We ran DFT-HSE06 on SmZnPO (R-3m, No. 166) (remark: 4f levels left out) and found that its theoretical E_g^dir is 2.05 eV.
We ran DFT-HSE06 on gallium oxychloride (GaOCl) (P4/nmm, No. 129) and found that its theoretical E_g^dir is 4.14 eV.
We ran DFT-r2SCAN on LaAuTe (Pnma, No. 62) and found that its theoretical E_g^dir is 0.33 eV.
When BiGaO3 (R-3) is calculated with DFT-HSE06, the theoretical E_g^dir is 4.23 eV.
We ran DFT-HSE06 on Cs3GaSe3 (P2_1/c, No. 14) and found that its theoretical E_g^dir is 3.34 eV.
When monoclinic scandium oxyfluoride is calculated with DFT-HSE06, the theoretical E_g^dir is 6.56 eV.
We ran DFT-HSE06 on hafnium disulfide (HfS2) (P6_3/mmc, No. 194) and found that its theoretical E_g^dir is 1.78 eV.
We ran DFT-HSE06 on Li4TiS4 (I222, No. 23) and found that its theoretical E_g^dir is 2.20 eV.
We ran DFT-HSE06 on ScGa3O6 (R3, No. 146) and found that its theoretical E_g^dir is 5.32 eV.
When CaBiO2I (Cmcm, No. 63) is calculated with DFT-r2SCAN, the theoretical E_g^dir is 3.65 eV.
We ran DFT-HSE06 on tin dichloride difluoride (SnCl2F2) (I4/mmm, No. 139) and found that its theoretical E_g^dir is 3.96 eV.
We ran DFT-HSE06 on NaBa3TaO6 (R-3c, No. 167) and found that its theoretical E_g^dir is 4.93 eV.
When Cs5Ca2Sn2Cl13 (I4mm, No. 107) is calculated with DFT-HSE06, the theoretical E_g^dir is 1.59 eV.
We ran DFT-HSE06 on GaAlPSe (R-3m, No. 166) and found that its theoretical E_g^dir is 2.12 eV.
When NaAsSe2 (Cc, No. 9) is calculated with DFT-HSE06, the theoretical E_g^dir is 1.82 eV. As measured, NaAsSe2 (gamma, monoclinic Pc) has a band gap of 1.87 eV (powder, 300 K, diffuse reflectance).
When K4ZnO3 (Cc) is calculated with DFT-HSE06, the theoretical E_g^dir is 3.17 eV.
We ran DFT-HSE06 on gallium niobate (GaNbO4) (C2/m, No. 12) and found that its theoretical E_g^dir is 5.44 eV.
We ran DFT-r2SCAN on Gd2O2(OH)Cl (Pm) and found that its theoretical E_g^dir is 4.60 eV.
When Li2HfN2 (P-3m1, No. 164) is calculated with DFT-HSE06, the theoretical E_g^dir is 3.86 eV.
We ran DFT-HSE06 on LiZnAlF6 (P-421m) and found that its theoretical E_g^dir is 7.91 eV.
When Tl2Si2O5 (P321, No. 150) is calculated with DFT-HSE06, the theoretical E_g^dir is 4.02 eV.
We ran DFT-HSE06 on langbeinite (sulfate of potash magnesia) and found that its theoretical E_g^dir is 7.75 eV.
When alpha-dysprosium(III) sulfide is calculated with DFT-HSE06 (remark: 4f levels left out), the theoretical E_g^dir is 1.51 eV. Experiment gives it a band gap of 1.77 eV (orthorhombic).
We ran DFT-r2SCAN on Ra3AuH5 (P63/mmc) and found that its theoretical E_g^dir is 2.35 eV.